Calculated properties

We ran DFT-r2SCAN on Ti4NbCo5 [P4/mmm] and found that its V/N is 13.6 Å³/atom.

When Mn₂Fe₃Al₄ [P1] is calculated with DFT-r2SCAN, the V/N is 13.2 Å³/atom.

We ran r2SCAN+rVV10 on monoclinic double perovskite Sr₂DyTaO₆ (remark: 4f moments left out) and found that its net magnetization is 0.00 μ_B/atom.

We ran r2SCAN+rVV10 on melilite-type Ba₂ZnGe₂OS₆ and found that its V/N is 24.7 Å³/atom. As measured, it has a volume of 24.96 Å³/atom (diffraction).

When pyrochlore lutetium pyrogermanate is calculated with Boltzmann equation in r2SCAN, the relative coherence contribution to the lattice thermal conductivity at 300 K (BTE, r2SCAN) is 14.40 %, the max/min LTC anisotropy at 300 K (DFT-r2SCAN + BTE) is 1.00, the smallest eigenvalue of the κ_L tensor at 300 K (r2SCAN-BTE) is 4.42 W m⁻¹ K⁻¹, the r2SCAN Boltzmann-equation mean phonon linewidth relative to frequency at 300 K is 2.81 % and the Tr(κ_L)/3 (r2SCAN, T = 300 K) is 4.42 W m⁻¹ K⁻¹.

When Mg2TeSe [R3m] is calculated with Boltzmann equation in r2SCAN+rVV10, the relative coherence contribution to the lattice thermal conductivity at 300 K (BTE, r2SCAN) is 0.51 %, the max/min LTC anisotropy at 300 K (DFT-r2SCAN + BTE) is 1.25, the minimum over directions of the lattice thermal conductivity (LTC) at 300 K using r²SCAN with a dispersion correction is 10.3 W m⁻¹ K⁻¹, the r2SCAN Boltzmann-equation mean phonon linewidth relative to frequency at 300 K is 0.85 % and the average lattice thermal conductivity at 300 K from the Boltzmann transport equation with r2SCAN is 12.09 W m⁻¹ K⁻¹.

When LuWO₄ [P2/c] is calculated with r2SCAN+U (remark: without scattering by spins), the κ_L along a at 300 K (BTE, r2SCAN+U) is 7.47 W m⁻¹ K⁻¹, the lattice contribution to the thermal conductivity along b at 300 K (Peierls–Boltzmann equation, r2SCAN with a Hubbard U correction) is 4.53 W m⁻¹ K⁻¹, the κ_ph ∥ c (300 K, BTE, r2SCAN with Hubbard U) is 7.73 W m⁻¹ K⁻¹, the largest eigenvalue of κ_lat (r2SCAN+U, phonon BTE, T = 300 K) is 8.14 W m⁻¹ K⁻¹ and the orientation-averaged κ_ph at 300 K with all elements monoisotopic (Boltzmann transport, r2SCAN with a Hubbard U correction) is 6.62 W m⁻¹ K⁻¹.

When Y3InO6 [Ia-3] is calculated with r2SCAN, of the electrons alone, at long wavelengths, the birefringence is 0.000 and the refractive index is 1.968.

We ran DFT-r2SCAN on KAl₂Ge₂ [I4/mmm] and found that its modulus of elasticity in shear is 15 GPa and its modulus of elasticity in tension is 38 GPa.

We ran r2SCAN+rVV10 on the (22-1) surface of Tl4SiS4 [Cc] and found that its E_surf is 0.30 J/m².

We ran DFT-r2SCAN on Gd5Y3O12 [C2] (remark: the magnetic order is undecided) and found that its maximum magnetic moment on an individual atom is 6.86 μB, its saturation magnetization is 0.00 T and its energy gain of the FM state over the most stable alternative spin configuration is -4 meV per magnetic atom.

When Sc₂Cu₅Al₅ [P6̄m2] is calculated with DFT-r2SCAN, the modulus of elasticity in shear is 62 GPa and the modulus of elasticity in tension is 157 GPa.

We ran DFT-r2SCAN on Mg3V2O8 [Cmce] and found that its r2SCAN phonon thermal conductivity in the a direction at 300 K from Boltzmann transport theory is 9.28 W m⁻¹ K⁻¹, its κ_L along b at 300 K (r2SCAN, phonon BTE) is 8.66 W m⁻¹ K⁻¹, its κ_L along c at 300 K (r2SCAN-BTE) is 10.61 W m⁻¹ K⁻¹, its mean free path above which phonons carry half of the heat at 300 K (Boltzmann transport, r²SCAN) is 51.2 nm, its isotopically pure average lattice thermal conductivity at 300 K (r2SCAN, BTE) is 9.57 W m⁻¹ K⁻¹ and its relative weight of four-phonon processes in the scattering of heat-conducting phonons at 300 K (r2SCAN Boltzmann transport) is 3.3 %.

When CaBeO2 [P3121] is calculated with a fit to the RPA's screening (on r2SCAN's bands), the range-separation parameter μ is 1.47 Å⁻¹.

We ran Boltzmann equation in r2SCAN on Cu2ZnGeTeSe3 [Cm] (remark: without scattering by electrons) and found that its max/min LTC anisotropy at 300 K (DFT-r2SCAN + BTE) is 1.14, its smallest eigenvalue of the κ_L tensor at 300 K (r2SCAN-BTE) is 5.84 W m⁻¹ K⁻¹ and its average lattice thermal conductivity at 300 K from the Boltzmann transport equation with r2SCAN is 6.31 W m⁻¹ K⁻¹.

When HfGeO₄ (hafnium germanate) [I4₁/a] is calculated with r2SCAN+rVV10, the electron DOS mass is 2.54 m₀, the density of states effective mass of holes m_dh is 10.10 m₀, the minimum interband spacing to the next-higher band over near-edge electron states is 0.62 eV, the lightest principal electron mass is 0.68 m₀, the effective electron mass m_n* in the direction of largest mass is 2.20 m₀ and the energy of the lowest opposite-spin conduction state above the conduction band minimum is 0.00 eV.

When KHf3Te6 [P-3m1] is calculated with DFT-r2SCAN, the a-axis plasma frequency is 2.90 eV, the plasma energy along the b direction is 2.90 eV and the Drude plasma frequency for E ∥ c is 0.26 eV.

When a BaCuSn₂(150) slab [Cmcm] is calculated with r2SCAN+rVV10, the E_surf is 0.79 J/m².

We ran DFT-HSE06 on Rb₂SiAs₂ [Ibam] and found that its theoretical lowest direct bandgap is 2.02 eV, its ρ_calc is 3.54 g/cc and its decomposition energy (negative if stable) is -104 meV/atom.

When YMgAu [P-62m] is calculated with DFT-r2SCAN, the modulus of elasticity in shear is 25 GPa and the modulus of elasticity in tension is 68 GPa.

When Hf₃SnO₈ [P1] is calculated with PBE0, the formation energy is -3.13 eV per atom.

We ran DFT-HSE06 on InGeSe [R3̄m] and found that its theoretical lowest direct bandgap is 0.69 eV.

When Dy2CO [I41/amd] is calculated with DFT-r2SCAN, the formation energy is -2.00 eV per atom.

We ran phonons at Γ and the response to a field (r2SCAN) on Cd₄GeS₆ (cadmium thiogermanate) [Cc] and found that its static dielectric constant ε_s (AMSET input) is 10.9 and its effective energy of the polar optical phonons is 24 meV.

When HgIn₄As₄Se [R3m] is calculated with r2SCAN+rVV10, the modulus of elasticity in shear is 25 GPa and the modulus of elasticity in tension is 66 GPa.

When Cd₂Zn₂TeSe₃ [C2] (temperature: 300, mass of: Cd, mass: 65.4) is calculated with Boltzmann equation in r2SCAN, with Cd's mass set to 65.4, the relative coherence contribution to the lattice thermal conductivity at 300 K (BTE, r2SCAN, one element's mass changed) is 1.82 %, the 4-phonon to total scattering rate ratio τ_4ph⁻¹/τ_tot⁻¹ for heat-carrying modes with one element's mass rescaled (phonon BTE, r2SCAN, 300 K) is 17.5 %, the Λ_50 at 300 K (phonon BTE, r2SCAN, mass of one element changed) is 98.8 nm, the lattice thermal conductivity along the a axis at 300 K from the Boltzmann transport equation in r2SCAN with the atomic mass of one element changed is 6.68 W m⁻¹ K⁻¹, the κ_L along b at 300 K (r2SCAN, phonon BTE, modified mass for one element) is 6.73 W m⁻¹ K⁻¹ and the c-axis lattice thermal conductivity at 300 K from the Boltzmann transport equation in r2SCAN with the atomic mass of one element altered is 6.81 W m⁻¹ K⁻¹.

We ran DFT-HSE06 on BaSrCeZrO₆ [P2₁] and found that its theoretical lowest direct bandgap is 4.22 eV and its theoretical energy gap including spin-orbit interaction is 4.11 eV.

When stannite-type copper zinc germanium sulfide (temperature: 300, mass of: S, mass: 127.6) is calculated with Boltzmann equation in r2SCAN, with S's mass set to 127.6, the relative coherence contribution to the lattice thermal conductivity at 300 K (BTE, r2SCAN, one element's mass changed) is 1.62 %, the 4-phonon to total scattering rate ratio τ_4ph⁻¹/τ_tot⁻¹ for heat-carrying modes with one element's mass rescaled (phonon BTE, r2SCAN, 300 K) is 15.4 %, the Λ_50 at 300 K (phonon BTE, r2SCAN, mass of one element changed) is 99.2 nm, the lattice thermal conductivity along the a axis at 300 K from the Boltzmann transport equation in r2SCAN with the atomic mass of one element changed is 9.31 W m⁻¹ K⁻¹, the κ_L along b at 300 K (r2SCAN, phonon BTE, modified mass for one element) is 9.31 W m⁻¹ K⁻¹ and the c-axis lattice thermal conductivity at 300 K from the Boltzmann transport equation in r2SCAN with the atomic mass of one element altered is 7.68 W m⁻¹ K⁻¹.

We ran AMSET without the carriers' screening of phonons (r2SCAN's bands fitted to HSE06's, with spin-orbit coupling) on MgCdTe₂ [P4̄m2] and found that its POP share of the total electron scattering rate at 600 K (pure crystal) is 97 %, its ratio of the maximum n-type power factor along the best axis to the worst-axis power factor at the same carrier concentration (AMSET, 600 K) is 1.1, its peak n-type thermoelectric power factor S²σ at 600 K along the most favorable axis, from AMSET is 4.0 μW/(cm K²), its n-type electrical conductivity from AMSET at a carrier density of 10¹⁹ cm⁻³ and T = 600 K is 135 S/cm and its AMSET carrier mobility at an n-type doping level of 10¹⁹ cm⁻³ and T = 600 K is 84 cm²/(V s).

When PrPd₂Ga [Pnma] is calculated with DFT-r2SCAN, the formation energy is -0.87 eV per atom.

When Ra₂CuO₂Cl [R3̄m] is calculated with r2SCAN+U+rVV10, the net magnetization is 0.00 μ_B/atom.

When ZnSnN₂ (zinc tin nitride) [P3m1] is calculated with DFT-r2SCAN, the theoretical bandgap energy is 1.01 eV.